With SevenNet-0 (machine-learned potential), we obtain for tetragonal HfMn2Sb2 (I4/mmm) an atomic volume of 19.4 Å3/atom.
Calculations on orthorhombic Sc4BiS3 (Pmmm) with optB88-vdW (remark: doubtful: it includes the strain energy of another functional's geometry) yield a formation enthalpy of -1.73 eV/atom.
With r2SCAN, we obtain for tetragonal Ag3LaZr2 (P4/mmm) an average DOS within approximately ±0.2 eV of the Fermi level of 1.090 states/eV per atom.
With r2SCAN50, we obtain for chalcopyrite zinc silicon phosphide (I-42d) (under biaxial strain of +1.6% in the (001) plane) a theoretical smallest direct gap of 3.911 eV. Experimentally, unstrained ZnSiP2 (I-42d) has a smallest direct gap of 2.96 eV (300 K, electroreflectance).
With r2SCAN, we obtain for tetragonal ordered PbSe0.5S0.5 (P4/mmm) (under biaxial strain of -1.5% in the (001) plane) a (001) out-of-plane strain of 0.366 %.
Calculations on CsK2AsO4 (I-42m) (+0.5% uniaxial strain along [110]) with MACE-MPA-0 (machine-learned potential) yield an atomic volume of 21.4 Å3/atom.
With vdW-DF, we obtain for Ni7AuSn8 (P-3m1) a formation enthalpy of -0.01 eV/atom.
With PBEsol, we obtain for orthorhombic MoNi3 (Pmmm) an average DOS within approximately ±0.2 eV of the Fermi level of 1.057 states/eV per atom, an average Fermi velocity of 2.828 10⁵ m/s, a GH of 99.46 GPa, a polycrystalline Young's modulus (Hill) of 263.3 GPa, a structural energy difference relative to the Pmmn form of 94.25 meV/atom and a polycrystalline Poisson's ratio ν (Hill average) of 0.324.
With LDA, we obtain for tetragonal magnesium boron nitride (P4/mmm) (+1.5% biaxial (100) strain at constant perpendicular cell length) a theoretical smallest direct gap of 0.470 eV.
Calculations on cubic BeSe2 (Pa-3) (under 2 GPa) with GFN1-xTB (tight binding) yield a H − H(Pnnm) of -12.33 meV/atom.
Calculations on tetragonal mercurous iodide (I4/mmm) with HSE06+D3 yield an atomic volume of 37.3 Å3/atom. In the lab, HgI (I4/mmm) shows a volume of 34.92 Å³/atom (150 K, diffraction).
Calculations on LaIr2Zn2 (I4/mmm) with LAK yield a theoretical band gap Eg of 0.00 eV.
With PBEsol, we obtain for tetragonal ordered In0.5Ga0.5As0.5Sb0.5 (P4/mmm) a formation enthalpy of 0.03 eV/atom.
Calculations on monoclinic CoPdPt6Ni6 (Cm) with r2SCAN yield a formation enthalpy of -0.03 eV/atom.
Calculations on Ru2VO6 (P42/mnm) (on the lattice of Ta2VO6) with HISS yield a theoretical band gap Eg of 0.00 eV.
With BEEF-vdW, we obtain for tetragonal BiInOS2 (P4/nmm) a min. optical phonon freq. at Γ (imag. as negative) of -49.51 1/cm.
Calculations on tetragonal Na2TlNbO4 (I-42m) (+2% biaxial (110) strain at constant perpendicular cell length) with optB86b-vdW yield a theoretical smallest direct gap of 3.541 eV.
With r2SCAN, we obtain for orthorhombic K3SbO4 (Imm2) a formation enthalpy of -1.67 eV/atom.
With r2SCAN, we obtain for trigonal PbMn2F6 (P-31m) a net spin moment of 1.11 μB per atom.
Calculations on orthorhombic calcium metaborate (Cccm) with r2SCAN-L (remark: doubtful: it includes the strain energy of another functional's geometry) yield a formation enthalpy of -2.70 eV/atom. Experimentally, CaB2O4 (Pbcn) has a formation enthalpy of -2030.9 kJ/mol (single crystal, 298 K).
With r2SCAN, we obtain for orthorhombic MnNi5Cu6 (Immm) a d_max from Ni to its first coordination shell of 2.555 Å.
With r2SCAN, we obtain for tetragonal ScHfSb (P4/nmm) a formation enthalpy of -0.76 eV/atom.
Calculations on Pb2FeNbO6 (Fm-3m) (+1.6% uniaxial strain along [110]) with PBEsol (remark: not the ground state) yield a net spin moment of 0.48 μB per atom.
Calculations on rhombohedral NaYAg2Cl6 (R3) (under 6 GPa) with r2SCAN (remark: doubtful) yield a direction-averaged hole mass mh (harmonic mean) of 1.821 m₀.